Simulation summary

| Compound | Symmetry | System | Functional | Result | experiment |
|---|---|---|---|---|---|
| Tm2Ge3Te6 | C2, No. 5 | - | r2SCAN+rVV10 | theoretical density 6.58 g/cm³ | - |
| SnFr4Te4(101) | P-42_1c, No. 114 | another cut | r2SCAN+rVV10 | γ_surf 0.3 J m⁻² | - |
| V3Ti2P5 | Cmcm, No. 63 | - | r2SCAN+rVV10 | E_form -1.1 eV atom⁻¹ | - |
| Bi3Ni3Ti2 | P-31m, No. 162 | - | r2SCAN+rVV10 | magnetic moment 0.0 Bohr magnetons per atom | - |
| BiCdNa | Pnma, No. 62 | - | r²SCAN | theoretical density 6.62 g/cm³; energy relative to competing phases 12 meV/atom; cohesive energy per atom 1.82 eV atom⁻¹; electronic density of states at the Fermi level N(EF) 0.03 per eV per atom | - |
| TcZr(221) | Pm-3m, No. 221 | - | r²SCAN | work function φ 3.8 eV | - |
| palmierite-type barium orthovanadate | - | - | G0W0 from r2SCAN, before the exciton | one-shot GW bandgap before subtracting the exciton binding energy 6.15 eV | - |
| CuSbSe2 | P3m1 | (01-11) surface | r2SCAN+rVV10 | γ_surf 0.4 J m⁻² | - |
| Al2SrBa2N4 | P2_1/c, No. 14 | - | r²SCAN | E_form -1.2 eV atom⁻¹ | - |
| Pb3ZrO5 | P21/c | - | r2SCAN+rVV10 | theoretical density 8.55 g/cm³; energy relative to competing phases 38 meV/atom; cohesive energy per atom 5.36 eV atom⁻¹ | - |
| TiRu3O6 | P-1 | - | r2SCAN+U | maximum atomic magnetic moment μ_max 0.91 μ_B; magnetization 0.00 T; magnitude of the spin polarization at the Fermi level 0.00 % | - |
| Au5SbS4 | Cc | - | r2SCAN+rVV10 | magnetic moment 0.0 Bohr magnetons per atom | - |
| zinc-blende cuprous chloride(100) | - | - | r²SCAN | γ_surf 0.1 J m⁻² | - |
| orpiment (diarsenic trisulfide) | - | - | r2SCAN+rVV10 | cell volume per atom 24 A^3/atom | volume = 23.38 Å³/atom (diffraction) |
| CoSnGe | Pc | - | r²SCAN | E_form 0.0 eV atom⁻¹ | - |
| Zn3GeO5 | Cc, No. 9 | - | r²SCAN | theoretical density 4.98 g/cm³; energy relative to competing phases 102 meV/atom; cohesive energy per atom 4.12 eV atom⁻¹ | - |